Simulation summary

## Zn<sub>10</sub>S<sub>6</sub>Te<sub>3</sub>Se (No. 1)
PET-OMat-S+D3(BJ) (machine-learned potential) results
bulk modulus: 64 GPa

## In<sub>2</sub>Ga<sub>2</sub>SSe<sub>3</sub> (No. 156), phosphorus-on-sulfur substitution, 1 out of 4
PBE+D3(BJ) results
remark: doubtful
substitution energy: 1.38 eV

## (100)-oriented AgAuS surface (No. 63), t<sub>film</sub> = 8.9 Å
HSE06@PBE results
ionization potential: 6.01 eV

## NaYF<sub>4</sub> (No. 166), scandium-on-yttrium substitution, 1 out of 4
MACE-MPA-0 (machine-learned potential) results
substitution energy: 0.90 eV

## (100)-oriented TiVO<sub>4</sub> surface (No. 65), t<sub>film</sub> = 12.9 Å
PET-OMat-S (machine-learned potential) results
surface energy: 0.29 J/m2

## In<sub>5</sub>NP<sub>3</sub>As (No. 44)
GGA-PBEsol results
lowest optical phonon at the zone centre (negative if imaginary): 43.52 cm⁻¹

## B2 ScAl (Pm-3m), (110) surface, 7.1 Å film
GGA-PBEsol results
work function: 4.00 eV

## (100)-oriented YNi<sub>2</sub>B<sub>2</sub>C surface (No. 139), t<sub>film</sub> = 3.5 Å
r²SCAN results
remark: doubtful: it includes the strain energy of another functional's geometry
surface energy: 2.30 J/m2

## 1T-SnSe<sub>2</sub>, sheet, layer count 4
r2SCAN+rVV10 results
theoretical smallest direct gap: 1.152 eV
experimental value: bulk SnSe2 (P-3m1): smallest direct gap 1.62 eV (optical measurement)

## Zn2AuCo (P4/mmm), (110) facet, thickness t = 4.4 Å
GGA-PBE results
remark: doubtful
density of states within about 0.2 eV of the Fermi level: 0.782 states/eV per atom
spin polarisation near the Fermi level: -47.04 %

## (11-20)-oriented GaAl<sub>2</sub>Sb<sub>3</sub> surface (No. 156), t<sub>film</sub> = 8.8 Å
HSE06@PBE results
theoretical smallest direct gap: 1.693 eV

## breithauptite (NiSb) (No. 194), (10-10)-oriented surface, t<sub>film</sub> = 6.9 Å
r²SCAN results
remark: doubtful: it includes the strain energy of another functional's geometry
surface energy: 0.96 J/m2

## Ti6C5N (C2/m), As substituting for C (site 1 of 3), 1 in 15
SevenNet-0 (machine-learned potential) results
substitution energy: 2.04 eV

## PtS, (101) film, about 9 Å thick, with selenium in place of the outermost sulfur
HSE06@PBE results
ionization potential: 5.79 eV

## LaSc (No. 51)
r²SCAN results
density: 4.927 g/cm³
mean distance to the nearest neighbour: 3.421 Å
mean distance from Sc to its 12 nearest neighbours: 3.594 Å
mean distance from La to its 12 nearest neighbours: 3.596 Å

## MgTiNi<sub>2</sub>Bi<sub>2</sub> (No. 160)
GGA-PBEsol results
lowest optical phonon at the zone centre (negative if imaginary): 77.19 cm⁻¹

## ordered Ge<sub>0.5</sub>Si<sub>0.5</sub>O<sub>2</sub> (No. 109)
GGA-PBEsol results
volume: 8.7 Å³/atom

## ordered ScAl<sub>0.5</sub>Ga<sub>1.5</sub> (No. 166)
GGA-PBEsol results
formation energy: -0.57 eV/atom

## (001)-oriented LaYO<sub>3</sub> surface (No. 12), t<sub>film</sub> = 17.2 Å
vdW-DF-C09 results
remark: doubtful: it includes the strain energy of another functional's geometry
surface energy: 1.07 J/m2

## wurtzite CdS
HSE06@PBE results
theoretical band gap: 2.11 eV
experimental value: band gap 2.5 eV

## (110)-oriented NaIn surface (No. 221), t<sub>film</sub> = 8.0 Å
GGA-PBE results
mean distance to the nearest neighbour: 3.223 Å
distance between the film's outermost nuclei: 5.862 Å
shortest distance between two atoms: 3.142 Å

## NiAs-type NiBi (P63/mmc)
r²SCAN results
volume: 19.2 Å³/atom

## (111)-oriented L12 ScIn<sub>3</sub> surface, t<sub>film</sub> = 10.3 Å
r²SCAN results
remark: doubtful
density of states within about 0.2 eV of the Fermi level: 0.486 states/eV per atom

## Co<sub>2</sub>AlSi<sub>2</sub> (No. 164)
GGA-PBEsol results
volume: 12.0 Å³/atom

## ordered Si<sub>0.5</sub>Ge<sub>0.25</sub>Sn<sub>0.25</sub> (No. 156), neutral hydrogen interstitial, 32-atom cell, μ<sub>i</sub> = μ<sub>i</sub>(pure element)
DFT-LDA results
formation energy: 0.70 eV

## CuSnO<sub>2</sub> (No. 99)
r2SCAN+D3(BJ) results
volume: 15.9 Å³/atom

## (10-10)-oriented 2H-Si<sub>0.5</sub>Ge<sub>0.5</sub> surface, slab thickness 16.9 Å, H-passivated
r²SCAN results
ionization potential: 4.40 eV

## TaC, (001) film, about 13 Å thick
GGA-PBEsol results
theoretical band gap: 0.00 eV

## Mg<sub>3</sub>Sb<sub>2</sub> (No. 12), neutral vacancy on the magnesium sublattice (6-fold site), biaxially strained by -2% in the (10-10) plane, cell of 30 atoms
HSEsol results
largest spin moment on one atom: 0.000 μB

## WMo<sub>2</sub>TiSe<sub>8</sub> (No. 187), neutral vacancy on the molybdenum sublattice, 36-atom cell, μ<sub>i</sub> = μ<sub>i</sub>(pure element)
MACE-MPA-0 (machine-learned potential) results
remark: doubtful: it includes the strain energy of another functional's geometry
formation energy: 3.54 eV

## WMo3S4Se4 (P3m1)
GGA-PBEsol results
theoretical widest gap near the Fermi level: 0.222 eV
theoretical gap between filled and empty levels: 0.222 eV

## covellite CuS (P63/mmc), neutral S vacancy (5-fold site), 36-atom cell, S-rich
SevenNet-0 (machine-learned potential) results
formation energy: 2.36 eV